In experiments on Fe0.6Ni0.4 (alloy, Fm-3m), the saturation moment per atom is 1.673 μB (5 K, SQUID magnetometry). With rSCAN, we obtain for Fe3Ni2 (Fmmm) a net magnetization of 1.86 μB/atom.

With PBEsol+D3, we obtain for CdHgPCl (Pmm2, orthorhombic) (biaxially strained by +2.4% in the (010) plane, cell otherwise fixed) (remark: doubtful) a hole effective mass m_h* harmonically averaged over directions of 0.500 m0.

Experimentally, IrO2 (P42/mnm) has a formation enthalpy of -240.16 kJ/mol (298 K). Calculations on fluorite-type iridium dioxide with DFT-LDA yield a formation energy of -0.78 eV per atom.

Calculations on CoGa3 (P42/mnm) with DFT-LDA (remark: doubtful: the average over energy may be far from the value at the Fermi level itself, and can even change the other way) yield an electronic density of states near the Fermi level (within about 0.4 eV) of 0.344 states/eV per atom.

With r2SCAN meta-GGA, we obtain for MgCd4Zn3O8 (Pm, monoclinic) (+2.4% uniaxial deformation along [001]) a longest Zn–neighbour distance in the first coordination sphere of 2.004 angstrom and a strain averaged over the two transverse directions of -0.956 %.

Calculations on GaAlSb2 (R3m) (-3% uniaxial strain along [11-20]) with DFT (PBEsol) yield a unit cell dimension a of 4.342 angstrom, a lattice parameter c of 21.39 angstrom, a calculated density of 4.955 g cm⁻³, an average nearest-neighbor distance ⟨d_NN⟩ of 2.636 angstrom, a minimum first-shell coordination distance d_min of Al of 2.640 angstrom and a longest Al–neighbour distance in the first coordination sphere of 2.670 angstrom.

Calculations on Sn3Ge6Si (R3m, rhombohedral) (biaxially strained by -0.5% in the (0001) plane) with DFT (PBEsol) yield an atomic volume of 25.8 Å3/atom.

Measurements on unstrained MnGeO3 (R-3) find an ordered moment of 4.6 μB (for Mn, 4.2 K, time-of-flight neutron powder diffraction). With DFT (PBEsol), we obtain for ilmenite-type manganese metagermanate (+2% uniaxial deformation along [0001]) a largest atomic spin magnetic moment of 4.279 μ_B, a strain energy of 2.408 meV atom⁻¹ and a tension-positive uniaxial stress of 3.889 GPa.

With PET-MAD-S 1.6 (machine-learned potential), we obtain for TaSi4CGe4 (R3m, rhombohedral) an elastic stiffness constant C44 of 35.64 GPa, a Poisson's ratio (Hill) of 0.323, a longitudinal wave velocity of the polycrystalline aggregate of 5.014 km s⁻¹, an aggregate shear-wave velocity V_S of 2.565 km s⁻¹ and an elastic-constant Debye temperature T_D of 318.9 K.

With DFT (PBEsol), we obtain for Sc3In2N5 (I4/mmm, tetragonal) (biaxially strained by -1% in the (001) plane) an atomic volume of 11.6 Å3/atom.

With BLYP+D3, we obtain for In3Al5P8 (Cm, monoclinic) (remark: doubtful: it includes the strain energy of another functional's geometry) a formation energy of -0.67 eV per atom.

Calculations on Ga5AlP3As3 (Pmm2, orthorhombic) (+1% uniaxial deformation along [001]) with DFT (PBEsol) yield a unit cell dimension a of 3.916 angstrom, a lattice constant b of 3.916 angstrom, a lattice parameter c of 16.80 angstrom, a calculated density of 4.469 g cm⁻³, an average nearest-neighbor distance ⟨d_NN⟩ of 2.401 angstrom and a minimum first-shell coordination distance d_min of Ga of 2.375 angstrom.